Fe3TiO6 in R3, biaxially strained by +2% in the (0001) plane / GGA-PBE / magnetization M 0.4 μ_B/atom
LaAlO3 in I4/mcm, +2% uniaxial strain along [001] / PET-MAD-S 1.6 (machine-learned potential) / elastic strain energy 3.132 meV atom⁻¹ / uniaxial stress σ (positive in tension) 4.561 GPa
Ni3Co3FeMn in P4mm, in the unit cell of MnFePd3Ni3 / rSCAN / N(E) within ~0.2 eV of EF 0.712 states/eV per atom / spin polarization near the Fermi level -54.05 % / largest atomic spin magnetic moment 3.882 μB
cesium silver indium chloride double perovskite / DFT-LDA / calculated band gap 0.7 eV
cubic strontium titanate in Pm-3m, -1.6% [111] uniaxial strain / PBE+U / calculated band gap 2.0 eV; vs experiment: unstrained SrTiO3 (Pm-3m): band gap 3.2 eV (bulk)
Mo2Se3Te in P3m1, biaxially strained by -1.2% in the (0001) plane / PET-OMAD-S+D3(BJ) (machine-learned potential) / atomic volume 19 Å^3/atom
boron arsenide, two-dimensional structure / HSE / valence band maximum below the vacuum level 5.2 eV
TaZrCSi in R3m / PET-OMat-S (machine-learned potential) / K0 166 GPa
cubic perovskite MoBaO3 in Pm-3m, biaxially strained by +2% in the (110) plane / r²SCAN / N(E) within ~0.2 eV of EF 0.396 states/eV per atom / elastic strain energy 9.406 meV atom⁻¹ / half-trace of the in-plane stress tensor (compression negative) 6.004 GPa
wurtzite gallium arsenide in P63mc / GGA-PBEsol / lowest zone-center optical phonon frequency (negative if imaginary) 52.91 cm^-1
WTi3O8 in P2/m / PW91 / calculated band gap 0.0 eV
AlCuNb2 in Pmmm, ε_biax = +1% in the (001) plane, all other strains zero / r²SCAN / average nearest-neighbor distance 2.749 Å / shortest bond length from Al to its first coordination sphere 2.769 Å / longest Al bond length in the first coordination shell 2.859 Å
ZnCoO2 in R-3m / GGA-PBEsol / calculated density 6.899 g/cm^3 / average nearest-neighbor distance 2.112 Å / cell parameter a 2.934 Å / c-axis lattice parameter 15.14 Å / mean bond length between the Zn site and its 6 nearest neighbours 2.113 Å
TaP in I41md, -0.8% uniaxial strain along [100] / rSCAN / atomic volume 16 Å^3/atom
wurtzite beryllium oxide in P63mc, ε = +1.6% along [0001], all other strain components zero / GW (G0W0 from LDA) / calculated Eg^dir 10.49 eV; vs experiment: unstrained BeO (wurtzite, P63mc): band gap 10.6 eV
GeSb2S4 in I-4m2 / AM05 / atomic volume 23 Å^3/atom
NbTi3Si2Ge2 in Pmmm, +2.25% uniaxial strain along [010], other dimensions held / GGA-PBEsol / average nearest-neighbor distance 2.597 Å / shortest bond length from Si to its first coordination sphere 2.604 Å / longest Si bond length in the first coordination shell 2.966 Å
Hg4P in R-3m / GGA-PBE / atomic volume 24 Å^3/atom
FeVO3 in R3c / AM05+U / magnetization M 0.6 μ_B/atom; vs experiment: FeVO3 (phase not stated): saturation moment per atom 0.03 μB (4.2 K, at 11 kG, weak net moment, vibrating coil magnetometer)
C40 tungsten disilicide / GGA-PBEsol (remark: doubtful: it includes the strain energy of another functional's geometry) / ΔEf -0.4 eV/atom; vs experiment: WSi2 (C11 tetragonal, I4/mmm): formation enthalpy -22 kcal/mol
2H-tin disulfide in P-3m1, [1-100], [0001] shear strain component = +1.8% / GW (G0W0 from PBE) / calculated band gap 2.0 eV; vs experiment: unstrained SnS2 (berndtite, P-3m1): band gap 2.1 eV
CrMn2Si6 in C222 / GGA-PBE / cell parameter a 4.373 Å / length of lattice vector b 7.607 Å / c-axis lattice parameter 12.79 Å
ZnHgSeTe in R3m, biaxially strained by +1.2% in the (0001) plane / PET-OMAD-S+D3(BJ) (machine-learned potential) / elastic strain energy 2.357 meV atom⁻¹ / half-trace of the in-plane stress tensor (compression negative) 1.103 GPa
ahrensite (iron orthosilicate), in the unit cell of Co2SiO4 / DFT-LDA / magnetization M 1.1 μ_B/atom